NaZn2In2 in I4/mmm
functional: PET-OMat-S (machine-learned potential)
remark: without LO-TO splitting
maximum zone-center phonon frequency (no LO-TO splitting): 158 cm-1

BiTeI, nanosheet, -1% biaxial strain in its plane
functional: DFT (PBEsol)
remark: without LO-TO splitting
maximum zone-center phonon frequency (no LO-TO splitting): 159 cm-1

Mg3P2 in P-3m1, No. 164
functional: r2SCAN+D3(BJ)
remark: without LO-TO splitting
maximum zone-center phonon frequency (no LO-TO splitting): 356 cm-1

W5Ge3Si7 in Fmm2, No. 42
functional: PET-MAD-S 1.6 (machine-learned potential)
remark: without LO-TO splitting
maximum zone-center phonon frequency (no LO-TO splitting): 418 cm-1

ZrTaN2 in P-6m2, No. 187
functional: DFT (PBEsol)
remark: without LO-TO splitting
maximum zone-center phonon frequency (no LO-TO splitting): 661 cm-1

TiLi2F6 in P42/mnm, No. 136, -1.5% uniaxial strain along [100], other dimensions held
functional: DFT (PBE)
remark: without LO-TO splitting
maximum zone-center phonon frequency (no LO-TO splitting): 677 cm-1

SrZrRu2Si2 in P4mm
functional: MACE-MPA-0 (machine-learned potential)
remark: without LO-TO splitting
maximum zone-center phonon frequency (no LO-TO splitting): 323 cm-1

AlIr3 in Pm-3m, No. 221
functional: rev-vdW-DF2
remark: without LO-TO splitting
maximum zone-center phonon frequency (no LO-TO splitting): 256 cm-1

Ni5Pt3Si4 in P3m1, No. 156
functional: PET-OMat-S (machine-learned potential)
remark: without LO-TO splitting
maximum zone-center phonon frequency (no LO-TO splitting): 374 cm-1

Al3Ga3N5P in P3m1, No. 156
functional: PET-MAD-S 1.6 (machine-learned potential)
remark: without LO-TO splitting
maximum zone-center phonon frequency (no LO-TO splitting): 773 cm-1

Ga2InNAs2 in P3m1, No. 156
functional: PET-OMat-S (machine-learned potential)
remark: without LO-TO splitting
maximum zone-center phonon frequency (no LO-TO splitting): 532 cm-1

ZrW2N3 in P3m1, No. 156
functional: PET-OMAD-S (machine-learned potential)
remark: without LO-TO splitting
maximum zone-center phonon frequency (no LO-TO splitting): 678 cm-1

GaInP2 in P3m1, No. 156
functional: DFT-LDA
remark: without LO-TO splitting
maximum zone-center phonon frequency (no LO-TO splitting): 363 cm-1
measured: GaInP2 (alloy, F-43m): highest zone-centre phonon 372 cm⁻¹ (infrared transmission)

TiO2-II, +1% uniaxial strain along [001], other dimensions held
functional: Buckingham (force field)
remark: without LO-TO splitting
maximum zone-center phonon frequency (no LO-TO splitting): 833 cm-1
measured: unstrained TiO2 (rutile, P42/mnm): highest zone-centre phonon 826 cm⁻¹ (Raman)

Sn8ZnCo in C222, No. 21
functional: PET-OMat-S (machine-learned potential)
remark: without LO-TO splitting
maximum zone-center phonon frequency (no LO-TO splitting): 184 cm-1

CdHgTe2 in P-4m2, -2% uniaxial strain along [100]
functional: Stillinger-Weber (force field)
remark: without LO-TO splitting
maximum zone-center phonon frequency (no LO-TO splitting): 196 cm-1

Al2FeLaO6 in I-42m, No. 121
functional: DFT (PBEsol)
remark: not the ground state; without LO-TO splitting
maximum zone-center phonon frequency (no LO-TO splitting): 770 cm-1

Ru2IrTiSi4 in Pm, No. 6
functional: SevenNet-l3i5 (machine-learned potential)
remark: without LO-TO splitting
maximum zone-center phonon frequency (no LO-TO splitting): 410 cm-1

Al2Se2ClBr in Pmm2, No. 25
functional: PBEsol+D3(BJ)
remark: without LO-TO splitting
maximum zone-center phonon frequency (no LO-TO splitting): 396 cm-1

TiSiS4 in P-4m2, No. 115
functional: r2SCAN+rVV10
remark: without LO-TO splitting
maximum zone-center phonon frequency (no LO-TO splitting): 613 cm-1

wurtzite MgTe in P63mc, +1.5% biaxial strain in the (0001) plane, other dimensions held
functional: MACE-MPA-0+D3(BJ) (machine-learned potential)
remark: without LO-TO splitting
maximum zone-center phonon frequency (no LO-TO splitting): 243 cm-1

ZnCoTe2 in R-3m, No. 166
functional: MACE-MPA-0 (machine-learned potential)
remark: without LO-TO splitting
maximum zone-center phonon frequency (no LO-TO splitting): 192 cm-1

TaHfSi in Pnma, No. 62
functional: MACE-MPA-0 (machine-learned potential)
remark: without LO-TO splitting
maximum zone-center phonon frequency (no LO-TO splitting): 366 cm-1

SiGe3 in P-4m2, No. 115, +2.4% biaxial strain in the (001) plane
functional: Tersoff (force field)
remark: without LO-TO splitting
maximum zone-center phonon frequency (no LO-TO splitting): 424 cm-1

In8P3As5 in Pm, No. 6
functional: PET-OMat-S+D3(BJ) (machine-learned potential)
remark: without LO-TO splitting
maximum zone-center phonon frequency (no LO-TO splitting): 314 cm-1

In4TeSeS2 in P3m1
functional: MACE-MPA-0+D3(BJ) (machine-learned potential)
remark: without LO-TO splitting
maximum zone-center phonon frequency (no LO-TO splitting): 264 cm-1

AlSc5N6 in P31m, No. 157
functional: SevenNet-l3i5 (machine-learned potential)
remark: without LO-TO splitting
maximum zone-center phonon frequency (no LO-TO splitting): 629 cm-1

Ag2KI3 in Cmcm, No. 63
functional: SevenNet-0 (machine-learned potential)
remark: without LO-TO splitting
maximum zone-center phonon frequency (no LO-TO splitting): 131 cm-1

Ni6CoFe in P4/mmm, No. 123
functional: MEAM (force field)
remark: without LO-TO splitting
maximum zone-center phonon frequency (no LO-TO splitting): 309 cm-1

InGaAsBi in Pmm2, No. 25
functional: DFT-LDA
remark: without LO-TO splitting
maximum zone-center phonon frequency (no LO-TO splitting): 218 cm-1

Sn2CGe in P3m1, No. 156
functional: DFT (PBE)
remark: without LO-TO splitting
maximum zone-center phonon frequency (no LO-TO splitting): 584 cm-1

PbTe, nanosheet
functional: MACE-MPA-0 (machine-learned potential)
remark: without LO-TO splitting
maximum zone-center phonon frequency (no LO-TO splitting): 130 cm-1